Computed values

With DFT (PBEsol), we obtain for cubic In2Ir (110) (Fm-3m) (film thickness 6.7 Å) a vacuum work function of 4.45 eV.

With PBEsol+DMFT, we obtain for tetragonal RuNi3Co2 (P4/mmm) a largest local d moment surviving at long times in the paramagnet of 1.073 Bohr magnetons, a largest instantaneous d-shell magnetic moment of 1.673 Bohr magnetons and a quasiparticle mass enhancement 1/Z of 2.434.

With r2SCAN meta-GGA, we obtain for tetragonal GaIr4La2As3 (P-4m2) a near-Fermi-level density of states (DOS, window half-width ≈ 0.4 eV) of 0.531 states/eV per atom.

With vdW-DF, we obtain for cubic SnF3 (Fm-3m) a calculated E_gap of 3.15 eV.

Calculations on the neutral tellurium vacancy (site 1 of 2) in orthorhombic ZnHgTe2 (Pna21) (32-atom cell, chemical potentials of the pure elements) with r2SCAN+rVV10 (remark: doubtful: it includes the strain energy of another functional's geometry) yield a formation enthalpy of 1.95 eV.

Calculations on Ir substituting for Rh in HfRhNi2 (P4/mmm) (1 in 8) with r2SCAN meta-GGA yield a near-Fermi-level density of states (DOS, window half-width ≈ 0.4 eV) of 0.538 states/eV per atom, a spin polarization near the Fermi level of -47.71 %, a total spin moment per cell of 5.26 Bohr magnetons and a maximum local spin moment of 0.352 Bohr magnetons.

With PET-OMat-S (machine-learned potential), we obtain for the (100) surface of Zr3Nb2N5 (C2/m) (18.4 Å film) an E_surf of 2.14 J/m².

Calculations on trigonal Pd3PtTe8 (P-3m1) with HSE06 hybrid DFT yield a calculated E_gap of 0.00 eV.

Calculations on Co substituting for Al in Ag2Al2Se3Te (C2) (25% Co) with DD-r2SCANH yield a calculated largest eigenvalue gap in the neighborhood of the Fermi level of 1.633 eV, a calculated occupied-unoccupied gap of 0.000 eV, a total spin moment per cell of 2 Bohr magnetons and a maximum local spin moment of 2.388 Bohr magnetons.

With DFT (PBEsol), we obtain for hexagonal GaNb4C2P (P-6m2) (remark: without LO-TO splitting) a highest optical phonon frequency at Γ of 638 cm⁻¹.

With r2SCAN meta-GGA, we obtain for substitutional aluminum on the tin site in cubic Sn2Rh (Fm-3m) (1/16 substitution) a near-Fermi-level density of states (DOS, window half-width ≈ 0.4 eV) of 0.397 states/eV per atom.

With r2SCAN meta-GGA, we obtain for triclinic RhY3Si3 (P-1) an a of 4.226 Å, a b of 5.697 Å and a lattice parameter c of 12.86 Å.

With r2SCAN meta-GGA, we obtain for CrFe8Ga3 (P1) (far pair) (remark: doubtful: it includes the strain energy of another functional's geometry) an energy change ΔE on forming the pair from isolated defects of 0.177 eV.

Calculations on monoclinic Ga4Tl4S6TeSe (Cm) with optB88-vdW (remark: doubtful: it includes the strain energy of another functional's geometry) yield a mixing energy relative to Tl2Ga2S3Te and Tl2Ga2S3Se in the Pm structure of 3.022 meV per atom.

Calculations on tetragonal CuZrGeAs (100) (P4/nmm) (film thickness 9.2 Å) with r2SCAN+SOC yield a calculated E_gap of 0.00 eV.

Calculations on orthorhombic HgCd2S2Se (100) (Cmc21) (film thickness 18.9 Å) with r2SCAN meta-GGA yield an E_vac − E_VBM of 5.92 eV.

Calculations on the (110) surface of tetragonal GeP (I4mm) (12.5 Å film) with HSE06 hybrid DFT yield a calculated E_gap of 0.00 eV. Measurements on bulk GeP (C2/m) find a band gap of 0.9 eV.

Calculations on Fe substituting for Pt in Ti3Rh2Pt2 (C2/m) (1 in 8) with r2SCAN meta-GGA yield an a of 8.431 Å, a b of 3.912 Å, a lattice parameter c of 6.524 Å, a mean distance between the dopant and its 12 nearest neighbours of 2.734 Å and a ΔV/V (per-atom volumes) of -1.202 %.

Calculations on substitutional lead on the cadmium site in tetragonal SnCdCu2Te4 (I-42m) (1/4 substitution) with HSE06 hybrid DFT yield a calculated largest eigenvalue gap in the neighborhood of the Fermi level of 0.261 eV, a calculated occupied-unoccupied gap of 0.245 eV, a total spin moment per cell of 0.000 Bohr magnetons and a maximum local spin moment of 0.000 Bohr magnetons.

Calculations on tetragonal Al4AgPt3Sr2 (P-4m2) with DFT (PBEsol) yield a near-Fermi-level density of states (DOS, window half-width ≈ 0.4 eV) of 0.545 states/eV per atom.

With HISS+SOC, we obtain for the neutral platinum vacancy in orthorhombic PtYSi (Pnma) (supercell of 24 atoms) a near-Fermi-level density of states (DOS, window half-width ≈ 0.4 eV) of 0.306 states/eV per atom.

Calculations on trigonal TlPbCsCl6 (11-20) (P312) (film thickness 14.4 Å) with TM (remark: doubtful: it includes the strain energy of another functional's geometry) yield an E_surf of 0.09 J/m².

With r2SCAN meta-GGA, we obtain for tetragonal Os2GdSi2 (I4/mmm) a near-Fermi-level density of states (DOS, window half-width ≈ 0.2 eV) of 0.546 states/eV per atom, a spin polarization near the Fermi level of -11.77 % and a maximum local spin moment of 6.823 Bohr magnetons.

Calculations on substitutional magnesium on the titanium site (site 1 of 3) in trigonal Ti5NbC6 (P-3m1) (1/20 substitution) with SevenNet-0 (machine-learned potential) yield a substitutional energy of 3.57 eV.